BaBi2ZrO6 (space group R-3)
functional: DFT (LDA)
mean atomic volume: 16.6 A^3/atom

CrTiWN3 (space group P3m1, trigonal)
functional: optB88-vdW
electronic density of states near the Fermi level (within about 0.2 eV): 0.457 states/eV per atom

BaTa2O6 (space group P4/mmm, tetragonal)
functional: hybrid DFT (HSE06)
calculated band gap: 3.60 eV
experiment: BaTa2O6 (orthorhombic): band gap 4.1 eV

In4Ga2P3Bi3 (space group Pmm2, orthorhombic)
functional: PET-MAD-S 1.6 (machine-learned potential)
incompressibility: 50 GPa

RbSrIrH6 (space group F-43m, cubic), at the lattice parameters of CsSrIrH6
functional: hybrid DFT (HSE06)
calculated lowest direct bandgap: 4.382 eV

InAlBAs3 (space group Pmn21, orthorhombic)
functional: B1WC
calculated band gap: 1.16 eV

ZnCN2 (space group R-3m, rhombohedral)
functional: DSH
calculated band gap: 4.23 eV
experiment: ZnCN2 (I-42d): band gap 4.32 eV (indirect gap)

ordered In0.25Al0.75Sb (space group I-42m, tetragonal)
functional: DFT (r2SCAN)
enthalpy of formation: -0.26 eV/atom

Ti3MoCN3 (space group R3m, rhombohedral)
functional: DFT (PBEsol)
remark: without LO-TO splitting
top zone-centre optical mode: 685 1/cm

C40 CrSi2
functional: DFT (PBEsol)
calculated band gap: 0.34 eV
experiment: band gap 0.3 eV (approximate value)

Ca4GeTe5 (space group I4/mmm, tetragonal)
functional: optB88-vdW
electron effective mass: 0.14 mₑ

SrCu2Ga (space group C2/m, monoclinic)
functional: DFT (LDA)
enthalpy of formation: -0.26 eV/atom

ZrV3 (space group Fm-3m, cubic)
functional: PET-MAD-S 1.6 (machine-learned potential)
remark: without LO-TO splitting
top zone-centre optical mode: 217 1/cm

ordered Ga0.75Al0.25P (space group P-4m2, tetragonal)
functional: GFN1-xTB (tight binding)
mean atomic volume: 22.2 A^3/atom

MgTiIrGa (space group F-43m, cubic)
functional: DFT (PBEsol)
a-axis length: 6.176 Å
D_calc: 9.422 g cm⁻³
mean nearest-neighbor separation: 2.674 Å

WAlO4 (space group C2/m, monoclinic), shear strain of +1.5% between the [100] and [010] directions
functional: PET-MAD-S 1.6+D3(BJ) (machine-learned potential)
remark: without LO-TO splitting
top zone-centre optical mode: 898 1/cm

WSe3 (space group Pm-3m), +1.6% biaxial strain in the (001) plane
functional: vdW-DF-cx
remark: doubtful
elastic strain energy: 6.985 meV atom⁻¹

orthorhombic SnS (space group Pnma, orthorhombic), biaxially strained by +1% in the (100) plane
functional: evGW0@r2SCAN
remark: doubtful: the result may owe much to the strain of another method's geometry
calculated band gap: 1.51 eV
experiment: unstrained SnS (orthorhombic, Pnma): band gap 1.08 eV

MgHfRuAu (space group F-43m), on the lattice of MgHfRuRh
functional: rSCAN
electronic density of states near the Fermi level (within about 0.2 eV): 0.497 states/eV per atom
⟨vF⟩: 5.901 10⁵ m/s

HfRhNiCu (space group Pmmm, orthorhombic)
functional: DFT (r2SCAN)
remark: without LO-TO splitting
top zone-centre optical mode: 240 1/cm

Ca4ZnCdAs4 (space group Cm, monoclinic)
functional: DFT (PBEsol)
mh* (harmonic average over directions): 0.253 mₑ
arithmetic mean of the Voigt and Reuss shear moduli: 29.71 GPa
Hill-averaged Young's modulus: 74.06 GPa
highest Γ-point phonon frequency of the simulation cell: 250.8 1/cm
alloy formation enthalpy from the Cmc21 parent compounds Ca2CdAs2 and Ca2ZnAs2: 4.148 meV atom⁻¹
ν (Hill average): 0.246

TaIn3 (space group I4/mmm, tetragonal)
functional: DFT (r2SCAN)
frequency of the lowest Γ-point optical mode (negative values denote imaginary frequencies): 74.53 1/cm

ordered Ge0.5Sn0.5 (space group P-6m2, hexagonal)
functional: DFT (PBEsol)
electronic density of states near the Fermi level (within about 0.2 eV): 0.052 states/eV per atom

Cs2NaIrCl6 (space group Fm-3m, cubic), uniaxial ε_[110] = +1.6%, ε⊥ = 0
functional: DFT (PBEsol)
frequency of the lowest Γ-point optical mode (negative values denote imaginary frequencies): 40.07 1/cm
mean electronic dielectric constant ε∞: 3.308
n∞ (orientational average): 1.819